First-principles data

3R-GaSe, substitutional Bi impurity at the Se site (site 1 of 2), (0001)-oriented, in-plane biaxial strain of +2%, 1 of 14 sites doped / PBE+D3(BJ) / a 3.855 Å / unit cell dimension c 23.42 Å / mean distance between the dopant and its 3 nearest neighbours 2.684 Å / change in cell volume per atom -0.098 %
NbSeTe (P-3m1), substitutional S impurity at the Se site, sublattice concentration 1/8 / PBE+D3(BJ) / a 3.528 Å / unit cell dimension c 12.97 Å / mean distance between the dopant and its 3 nearest neighbours 2.434 Å / change in cell volume per atom -0.366 %
ZrMoS3Te (P3m1) / PBE+D3(BJ) / a 3.319 Å / unit cell dimension c 12.83 Å
modified-fluorite RuO2 / PBEsol / a 4.817 Å / mass per unit volume 7.909 g/cm3 / mean NN distance 1.972 Å / minimum atomic pair distance r_min 1.972 Å; vs experimental value: a = 4.859 Å (time-of-flight neutron powder diffraction); RuO2 (rutile, P42/mnm): density 6.97 g/cm³
ZrTiN2 (P4/mmm), O substituting for N (next to 2 Ti and 4 Zr), 1 in 16 / PBE / a 3.147 Å / unit cell dimension c 4.451 Å / mean distance between the dopant and its 6 nearest neighbours 2.312 Å / change in cell volume per atom 0.199 %
Ga2Al4As3Sb3 (Cm), substitutional Se impurity at the Sb site (site 1 of 3), dopant: Se, 11.1% / r2SCAN / a 18.11 Å / unit cell dimension b 4.187 Å / unit cell dimension c 8.366 Å / mean distance between the dopant and its 4 nearest neighbours 2.575 Å / change in cell volume per atom -0.768 %
hcp Pb (P63/mmc) / PBEsol / a 3.439 Å / unit cell dimension c 5.831 Å / mass per unit volume 11.52 g/cm3 / mean NN distance 3.439 Å / minimum atomic pair distance r_min 3.439 Å; vs experimental value: a = 3.48, c = 5.59 Å (diffraction); Pb (Fm-3m): density 11373 kg/m³ (293 K)
Mg3CdF8 (Cmcm), In substituting for Mg (site 2 of 2), 1 in 6 / PBEsol / a 6.423 Å / unit cell dimension b 13.80 Å / unit cell dimension c 6.900 Å / mean distance between the dopant and its 6 nearest neighbours 2.192 Å / change in cell volume per atom 6.285 %
RhCd2 (P4/mmm), substitutional Pd impurity at the Rh site, -0.8% equibiaxial strain parallel to (001), Pd doping level 12.5% / PBEsol / a 4.480 Å / unit cell dimension c 3.019 Å / mean distance between the dopant and its 10 nearest neighbours 2.778 Å / change in cell volume per atom 0.075 %
Co2Si (Pnma), Fe substituting for Co (site 1 of 2), 1 in 16 / r2SCAN / a 4.864 Å / unit cell dimension b 3.699 Å / unit cell dimension c 7.004 Å / mean distance between the dopant and its 13 nearest neighbours 2.524 Å / change in cell volume per atom 0.625 %
rhombohedral LaAlO3 (R-3c), substitutional Ge impurity at the Al site, sublattice concentration 1/8 / PBEsol / a 5.352 Å / unit cell dimension c 13.09 Å / mean distance between the dopant and its 6 nearest neighbours 1.880 Å / change in cell volume per atom 0.315 %
HfTi2N3 (P-3m1), substitutional Mo impurity at the Ti site, dopant: Mo, 25% / r2SCAN / a 3.089 Å / unit cell dimension c 7.500 Å / mean distance between the dopant and its 6 nearest neighbours 2.205 Å / change in cell volume per atom 0.856 %
WMo3S6Se2 (Cm), substitutional Ta impurity at the Mo site (site 3 of 3), sublattice concentration 1/6 / r2SCAN+D3(BJ) / a 25.35 Å / unit cell dimension b 3.228 Å / unit cell dimension c 5.588 Å / mean distance between the dopant and its 6 nearest neighbours 2.470 Å / change in cell volume per atom 0.474 %
PtGa2 (I4/mmm), substitutional Pb impurity at the Ga site, (001)-oriented, in-plane biaxial strain of -0.8%, 1 of 16 sites doped / PBE / a 4.215 Å / unit cell dimension c 6.259 Å / mean distance between the dopant and its 4 nearest neighbours 2.744 Å / change in cell volume per atom 2.794 %
defect chalcopyrite CdAl2Te4 / PBEsol / a 6.125 Å / unit cell dimension c 11.78 Å / mass per unit volume 5.085 g/cm3 / mean NN distance 2.658 Å / mean separation ⟨d⟩ between aluminum and its 4 closest neighbors 2.636 Å; vs experimental value: a = 6.011, c = 12.21 Å (defect chalcopyrite, 298 K, structure uncertain), density 5.1 g/cm³ (defect chalcopyrite, structure assignment uncertain)
RuCo (P3m1), Ni substituting for Ru (site 2 of 4), 6.25% Ni / PBEsol / a 2.604 Å / unit cell dimension c 16.13 Å / mean distance between the dopant and its 12 nearest neighbours 2.578 Å / change in cell volume per atom -0.794 %
ordered Si0.5Ge0.5 (P-6m2), substitutional B impurity at the Si site (next to 4 Si), sublattice concentration 1/16 / PBE / a 3.906 Å / unit cell dimension c 12.98 Å / mean distance between the dopant and its 4 nearest neighbours 2.131 Å / change in cell volume per atom -2.917 %
LiCu2F5 (Cmcm) / PBEsol / a 3.831 Å / unit cell dimension b 10.29 Å / unit cell dimension c 9.723 Å / mass per unit volume 3.968 g/cm3 / mean NN distance 1.912 Å / minimum atomic pair distance r_min 1.880 Å
tetragonal CsAgCl2 / PBEsol / a 4.966 Å / unit cell dimension c 9.733 Å / mass per unit volume 4.312 g/cm3 / mean NN distance 2.757 Å / mean separation ⟨d⟩ between silver and its 5 closest neighbors 2.631 Å
Mo2CrN3 (P-6m2), Sb substituting for Mo, 25% Sb / PBEsol / a 2.838 Å / unit cell dimension c 8.790 Å / mean distance between the dopant and its 6 nearest neighbours 2.637 Å / change in cell volume per atom 10.23 %
ScB2, (11-20) surface slab, thickness ≈ 8 Å / PBEsol / a 3.487 Å / unit cell dimension b 5.419 Å / mean NN distance 1.960 Å / separation of the outermost nuclei along the surface normal 6.404 Å
sulvanite Cu3VS4, substitutional Sn impurity at the vanadium site, sublattice concentration 1/4 / PBE / a 5.492 Å / mean distance between the dopant and its 4 nearest neighbours 2.419 Å / change in cell volume per atom 3.145 %
InAl5N6 (P3m1), substitutional Zn impurity at the In site, sublattice concentration 1/4 / PBEsol / a 3.139 Å / unit cell dimension c 15.60 Å / mean distance between the dopant and its 4 nearest neighbours 1.986 Å / change in cell volume per atom -1.466 %
Ga2S2Te (I41md) / PBE / a 7.228 Å / unit cell dimension c 10.36 Å / mass per unit volume 4.066 g/cm3 / mean NN distance 2.377 Å / minimum atomic pair distance r_min 2.325 Å